Calculated properties

Calculations on MgPd (P4/mmm) (no spin) with r2SCAN yield a shear modulus of 38.6 GPa and a tensile modulus of 103 GPa. With a hydrogen-like model (on r²SCAN+rVV10's band mass), we obtain for substitutional S on the P site (S_P) in zinc-blende indium phosphide (F4̄3m, No. 216) (remark: a hydrogen-like estimate) a donor level below the CBM (HSE06) of 0.01 eV and a depth of the deepest CTL from the closest band edge (HSE06 hybrid functional) of 0.01 eV. Calculations on YAM (YAM) with HSE06 yield a computed minimum vertical gap between the valence and conduction bands of 6.09 eV, a crystallographic density D_x of 4.53 g/cm³ and a formation energy with respect to competing phases of 13 meV per atom. As measured, it has a density of 4.497 g/cm³ (ceramic, 99.5% dense, spark plasma sintered at 1800 C, Archimedes). Calculations on Bi2O2Se (I4/mmm) with r2SCAN yield an atomic volume of 18.6 Å³/atom. Experiment gives it a volume of 18.49 Å³/atom (diffraction). Calculations on the (110) surface of NbGaGe (Fdd2) with r²SCAN+rVV10 yield an E_vac − E_F of 4.49 eV. With r2SCAN, we obtain for a neutral Sc-site vacancy (V_Sc) in Sc₂CoIn (P4/mmm, No. 123) (scandium chemical potential at its upper limit) a formation energy E_f of 2.47 eV. Calculations on Rb₂CaF₄ (I4/mmm, No. 139) with HSE06 yield a computed electronic band gap of 8.06 eV. With r2SCAN, we obtain for YAg₆Zn₆ (Immm, No. 71) a shear modulus of 30 GPa and a tensile modulus of 82 GPa. With r2SCAN, we obtain for the monoclinic LiYO₂(011) surface a surface energy of 0.93 J m⁻². With r2SCAN, we obtain for CoAl₄ (Imma, No. 74) a mean formation energy of a set of vacancies of 1.44 eV. Calculations on CaIn₂Se₄ (R3̄m, No. 166) with r²SCAN+rVV10 yield a crystallographic density D_x of 4.77 g/cm³, a formation energy with respect to competing phases of 34 meV per atom and a cohesive energy (E_coh) of 3.73 eV/atom. Calculations on FeGaO₄ (P2₁/c, No. 14) with HSE06 yield a computed minimum vertical gap between the valence and conduction bands of 1.13 eV and a bandgap calculated with spin–orbit coupling (SOC) of 1.12 eV.